Simulation summary

| Crystal | Space group | Case | measured | Theory | Remark | Result |
|---|---|---|---|---|---|---|
| Zn2Sn2S3Se | R3m | - | - | TPSSh | - | calculated smallest direct gap 0.917 eV |
| tristrontium silicate | P-43m, No. 215 | on the lattice of Ba3SiO5 | - | M05 | - | calculated smallest direct gap 5.176 eV |
| ZrRu2Sn | Fm-3m | -1% biaxial strain in the (001) plane | - | MS-PBEl | doubtful: the gap is so narrow that the bands may be crossed or inverted | calculated smallest direct gap 0.118 eV |
| Ba2Lu2O5 | P4/mmm, No. 123 | +3% biaxial strain in the (001) plane | - | DSH+SOC | - | calculated smallest direct gap 4.702 eV |
| In2AlN3 | I-4m2, No. 119 | +0.75% biaxial strain in the (001) plane | - | AM05 | - | calculated smallest direct gap 0.523 eV |
| thortveitite (scandium disilicate) | C2/m, No. 12 | -3% biaxial strain in the (100) plane | - | mBEEF | - | calculated smallest direct gap 5.326 eV |
| BaSrZnAs2 | Cmc21, No. 36 | - | - | DFT-PBEsol | - | calculated smallest direct gap 0.455 eV |
| BiSc3In2N6 | P3m1, No. 156 | - | - | DFT-PBEsol | - | calculated smallest direct gap 1.457 eV |
| B3 aluminum arsenide | - | +2.4% shear strain between [001] and [110] | unstrained AlAs (cubic, F-43m): smallest direct gap = 2.95 eV | DFT-r2SCAN | - | calculated smallest direct gap 2.511 eV |
| AcHgO6I | P312, No. 149 | +3% biaxial strain in the (10-10) plane, other dimensions held | - | DFT-HSE06 | - | calculated smallest direct gap 2.881 eV |
| Sn7Se5Te2 | R-3m, No. 166 | on the lattice of Pb7Se5Te2 | - | DFT-HSE06 | doubtful: the gap is so narrow that the bands may be crossed or inverted | calculated smallest direct gap 0.159 eV |
| rock-salt yttrium mononitride | Fm-3m, No. 225 | +1.5% uniaxial strain along [001] | unstrained YN (Fm-3m): smallest direct gap = 1.45 eV (powder, optical absorption edge) | GW (G0W0@HSE06) | - | calculated smallest direct gap 1.620 eV |
| ferroelectric LiTaO3 | R3c | +4.5% biaxial strain in the (0001) plane, other dimensions held | unstrained LiTaO3 (R3c): smallest direct gap = 4.9 eV (298 K) | DD-r²SCANH | - | calculated smallest direct gap 5.738 eV |
| ordered Sn0.25Si0.75O2 | Cmmm, No. 65 | - | - | vdW-DF2 | - | calculated smallest direct gap 2.604 eV |
| TaAlSeCl4 | C2, No. 5 | on the lattice of TaGaSeCl4 | - | DD-r²SCANH | - | calculated smallest direct gap 2.050 eV |
| Mg2CdZn3O6 | P3m1, No. 156 | - | - | DD-r²SCANH | - | calculated smallest direct gap 4.018 eV |
| CdGa4P4Se | R3m, No. 160 | on the lattice of CdGa4As4Se | - | M08-SO | - | calculated smallest direct gap 3.252 eV |
| RbLi2BN2 | I4/mmm, No. 139 | on the lattice of KLi2BN2 | - | HSEsol | - | calculated smallest direct gap 4.877 eV |
| ordered CdS0.75Te0.25 | Cm, No. 8 | -1.5% uniaxial strain along [100], other dimensions held | - | HSEsol+SOC | - | calculated smallest direct gap 1.192 eV; energy relative to the unstrained cell 1.549 meV/atom; uniaxial stress, positive in tension -1.253 GPa |
| Cs2RbTlCl4 | I4/mmm, No. 139 | +2% uniaxial strain along [001] | - | SCAN+rVV10 | - | calculated smallest direct gap 4.264 eV |
| NaHf2N3 | P-3m1 | +1% biaxial strain in the (0001) plane, other dimensions held | - | DFT-HSE06 | - | calculated smallest direct gap 3.657 eV; energy relative to the unstrained cell 3.964 meV/atom; mean in-plane stress, positive in tension 4.930 GPa |
| Ba2PtSe | R-3m, No. 166 | - | - | WC | - | calculated smallest direct gap 1.378 eV |
| NaLiMgSe2 | I-4m2, No. 119 | - | - | SCAN0 | - | calculated smallest direct gap 4.133 eV |
| Ge3Si2C | I-4m2, No. 119 | at 5 GPa | - | N12-SX | doubtful | calculated smallest direct gap 0.276 eV |